Computed values

Formula & Space group & Theory & Remark & Formation energy per atom [eV/atom] & lab value \\
\hline
tetragonal MgAuPd$_2$ & P4/mmm & DFT (PBEsol) & - & -0.53 & - \\
trigonal PbHg$_7$SSe$_7$ & P3m1 & DFT (PBEsol) & - & -0.20 & - \\
tetragonal Zn$_2$Pt$_5$Cu & I4/mmm & rVV10 & - & -0.32 & - \\
Ta4Pd & I4/mmm & HSE06 hybrid DFT & - & -0.14 & - \\
tetragonal AgInTe$_2$ & I-42d & HSE06 hybrid DFT & - & -0.42 & formation enthalpy = -115.1 kJ/mol (powder, 298 K, solid-state EMF at 420-489 K) \\
Ba2GeSiN4 & I-4 & RPA@r2SCAN & - & -0.88 & - \\
hexagonal HfVSe$_2$Te$_2$ & P-6m2 & r2SCAN+rVV10 & - & -0.71 & - \\
tetragonal ScZrO & P4/nmm & r2SCAN+rVV10 & - & -2.15 & - \\
tetragonal ZnSiBi$_2$ & I-42d & HSE06 hybrid DFT & doubtful: it includes the strain energy of another functional's geometry & 0.18 & - \\
TiTaWMo & Cmm2 & r2SCAN+SOC & - & -0.04 & - \\
tetragonal TlNaCdSnS$_4$ & I-4 & MS0 & - & -0.67 & - \\
tetragonal Rb$_2$CdF$_2$I$_2$ & I4/mmm & r2SCAN+D3(BJ) & - & -2.15 & - \\
SrGeN2 & I-42d & WC & - & -0.84 & - \\
monoclinic AgHfPO$_5$ & C2/c & DFT (PBEsol) & - & -2.35 & - \\
triclinic Nb$_4$N$_4$SO$_3$ & P1 & HSE06 hybrid DFT & - & -1.47 & - \\
tetragonal InPtAl$_5$ & P4/mmm & r2SCAN+rVV10 & - & -0.25 & - \\
CaMg2PdPt & Cmcm & DFT-LDA & doubtful: it includes the strain energy of another functional's geometry & -0.66 & - \\
tetragonal MoCr$_7$ & I4/mmm & PET-OMat-S (machine-learned potential) & - & 0.04 & - \\
cubic TaNbMoRh & F-43m & r2SCAN meta-GGA & - & -0.28 & - \\
triclinic In$_4$AlGaP$_2$Sb$_4$ & P1 & HSE06 hybrid DFT & - & -0.27 & - \\
tetragonal PbCd$_3$S$_4$ & I-42m & DFT (PBEsol) & - & -0.54 & - \\
cubic K$_3$WS$_4$ & I-43m & r2SCAN+SOC & - & -1.14 & - \\
trigonal Cs$_2$PbCl$_6$ & P-3m1 & PET-OMat-S (machine-learned potential) & - & -1.52 & - \\
orthorhombic Sr$_2$MnO$_3$ & Immm & HSE06 hybrid DFT & - & -2.42 & - \\
orthorhombic In$_2$GaBP$_4$ & Pmm2 & r2SCAN meta-GGA & - & -0.21 & - \\
InVO4 & F-43m & DFT (PBEsol) & - & -1.98 & - \\
tetragonal TaRuRhAl & I-4m2 & HSE06 hybrid DFT & - & -0.94 & - \\
rhombohedral KIrSe$_2$ & R3m & RPA@r2SCAN & - & -0.75 & - \\
LaYTe2F2 & P2/m & r2SCAN meta-GGA & - & -2.88 & - \\
W₂SeSTe₂ & #1 & r2SCAN+D3(BJ) & - & -0.42 & - \\
monoclinic AgSn & P2$_1$/m & HSE06 hybrid DFT & - & 0.07 & - \\
rhombohedral BaSrI$_3$Cl & R3m & r2SCAN meta-GGA & - & -2.28 & - \\